First-principles data

C3 N1 Ti3 V1 [R3m] | DFT-PBEsol | room-temperature resistivity: 28.2 uOhm cm
C1 Nb2 Si1 [P6_3/mmc] | PET-OMAD-S (machine-learned potential) | formation energy: -0.64 eV atom⁻¹
NbS2H [R3m] | DSH | theoretical minimum direct energy gap: 2.796 eV
AlB2-type ScB2 [P6/mmm], -1.5% uniaxial strain along [0001] | DFT-r2SCAN | lowest q = 0 optical phonon frequency ν_opt (minus sign if imaginary): 433.6 cm^-1
Pd1 V5 [Cmmm], -1.5% uniaxial strain along [001] | DFT-r2SCAN | V/N: 13.4 Å^3/atom
Ga3 Hf1 Nb2 Ni6 [Immm] | HISS | average DOS within approximately ±0.4 eV of the Fermi level: 0.405 states/eV per atom
Nb3IrRu2 [P4/mmm] | MS0 | V/N: 15.7 Å^3/atom
Ca1 In1 Zn2 [P4/mmm] | vdW-DF-cx | lowest q = 0 optical phonon frequency ν_opt (minus sign if imaginary): 91.01 cm^-1
La1 Mg2 Zn2 [I4/mmm] | DFT-r2SCAN | average DOS within approximately ±0.2 eV of the Fermi level: 0.784 states/eV per atom | direction-averaged ωp: 5.024 eV | unscreened plasma energy in the basal plane: 5.320 eV | Drude plasma frequency for light polarized along c: 4.371 eV | mean ρ0 × λ over crystal directions: 11.04 10⁻¹⁶ Ω m² | ρλ perpendicular to the c-axis: 9.767 10⁻¹⁶ Ω m²
WRuIr2 [P4/mmm], on the lattice of WRuNi2 | DFT-r2SCAN | average DOS within approximately ±0.2 eV of the Fermi level: 0.393 states/eV per atom | average Fermi velocity: 6.646 10⁵ m/s | direction-averaged ωp: 6.701 eV | unscreened plasma energy in the basal plane: 6.549 eV | Drude plasma frequency for light polarized along c: 6.994 eV | mean ρ0 × λ over crystal directions: 9.466 10⁻¹⁶ Ω m²
Ca3 S2 Te1 [P-3m1], -2.25% biaxial strain in the (0001) plane, other dimensions held | DFT-HSE06 | theoretical minimum direct energy gap: 2.794 eV
As3 Cu1 Pb2 [Cc] | PET-MAD-S 1.6 (machine-learned potential) | lowest q = 0 optical phonon frequency ν_opt (minus sign if imaginary): 36.76 cm^-1
Fe2P-type Pd2Ge | DFT-HSE06 (remark: doubtful: it includes the strain energy of another functional's geometry) | formation energy: -0.73 eV atom⁻¹
Cu1 La2 Pd1 [Amm2] | mBEEF | theoretical bandgap energy: 0.00 eV
Fe1 S1 [P6_3/mmc] | BLYP | V/N: 13.2 Å^3/atom [experimental value: Fe1 S1 (P-62c): volume 15.08 Å³/atom (294 K, diffraction)]
C1 N1 V1 W3 [Imm2], +3% biaxial strain in the (010) plane | PET-MAD-S 1.6 (machine-learned potential) | lowest q = 0 optical phonon frequency ν_opt (minus sign if imaginary): 55.63 cm^-1
CdHg2SeTe2 [I-4m2] | DFT-r2SCAN | V/N: 33.4 Å^3/atom
SrMg2Bi2 [I4/mmm] | PBEsol+D3(BJ) | formation energy: -0.57 eV atom⁻¹
Ag1 Cu8 [I4/mmm], +1.6% biaxial strain in the (001) plane | EAM (force field) | strain energy: 2.048 meV/atom | ⟨σ∥⟩ (tension positive): 1.591 GPa
Hg3 S2 Se1 [Cmc2_1] | DFT-HSE06 | theoretical minimum direct energy gap: 0.270 eV
Li3 S4 Sb1 [P-43m] | optB88-vdW | lowest q = 0 optical phonon frequency ν_opt (minus sign if imaginary): 120.1 cm^-1
ordered WGe0.5Si1.5 [P4/mmm] | DFT-PBEsol | bulk modulus B0: 222 GPa
Br1 P1 Sr2 [I4_1/amd] | DFT-r2SCAN | CBM effective mass: 0.40 m_e
Mg3CdZr4Zn4 [I4mm] | r²SCAN+SOC | average DOS within approximately ±0.4 eV of the Fermi level: 0.535 states/eV per atom | E_mix (ref. MgZrZn and CdZrZn, both P4/nmm): -15.69 meV/atom